Calculated properties

Experiment gives unstrained CdTe (P63mc) a = 4.57, c = 7.47 Å. Experiment gives unstrained CdTe (wurtzite, P63mc) a density of 5.9 g/cm³ (300 K). Calculations on wurtzite cadmium(II) telluride (space group P63mc) (-0.5% uniaxial strain along [0001]) with PBE yield a lattice constant a of 4.682 Å, a lattice constant c of 7.628 Å, a density of 5.505 g/cm³, a mean distance to the nearest neighbour of 2.864 Å, a shortest distance from Te to its first shell of neighbours of 2.864 Å and a longest distance from Te to its first shell of neighbours of 2.866 Å.
With PBEsol, we obtain for AgS4Br (space group I41/a) a lattice constant a of 5.920 Å, a lattice constant c of 17.18 Å, a density of 3.487 g/cm³ and a mean distance to the nearest neighbour of 2.255 Å.
Calculations on SnTiS3Se (space group P3m1) (at 6 GPa) with PBE+D3(BJ) yield a lattice constant a of 3.429 Å, a lattice constant c of 10.96 Å, a density of 5.083 g/cm³, a mean distance to the nearest neighbour of 2.510 Å and a mean distance from the Ti site to its 6 nearest neighbours of 2.482 Å.
Calculations on Zn2HfSnN4 (space group Pc) with PBE yield a lattice constant a of 5.493 Å, a lattice constant b of 6.790 Å, a lattice constant c of 5.934 Å, a density of 7.263 g/cm³, a mean distance to the nearest neighbour of 2.069 Å and a β of the conventional cell of 90.20 °.
With PBE, we obtain for CoNi3Si8 (space group Cmmm) (-1.5% uniaxial strain along [001]) a lattice constant a of 7.647 Å, a lattice constant b of 10.89 Å, a lattice constant c of 3.775 Å, a density of 4.858 g/cm³, a mean distance to the nearest neighbour of 2.321 Å and a shortest distance from Si to its first shell of neighbours of 2.311 Å.
With PBEsol, we obtain for Cu2InGaTe4 (space group I-4) a lattice constant a of 6.077 Å, a lattice constant c of 12.18 Å, a density of 6.070 g/cm³, a mean distance to the nearest neighbour of 2.590 Å, a shortest distance from Te to its first shell of neighbours of 2.542 Å and a longest distance from Te to its first shell of neighbours of 2.795 Å.
With PBE, we obtain for Ni3Bi4 (space group C2/m) (+2% biaxial strain in the (001) plane) a lattice constant a of 13.28 Å, a lattice constant b of 4.269 Å, a lattice constant c of 5.626 Å, a density of 10.98 g/cm³, a mean distance to the nearest neighbour of 2.750 Å and a shortest distance from Bi to its first shell of neighbours of 2.733 Å.
Calculations on IrPd3GeSi3 (space group R3) (at 4.5 GPa) with PBEsol yield a lattice constant a of 6.762 Å, a lattice constant c of 8.322 Å, a density of 10.10 g/cm³, a mean distance to the nearest neighbour of 2.507 Å and a mean distance from the Pd site to its 13 nearest neighbours of 2.751 Å.